Formula & Symmetry & measured & Method & Calculated minimum vertical band gap [eV] \\
\hline
tetragonal barium calcium tungstate & I4/m & optical gap 3.6 eV (at room temperature, from the onset of optical absorption) & SCAN & 3.244 \\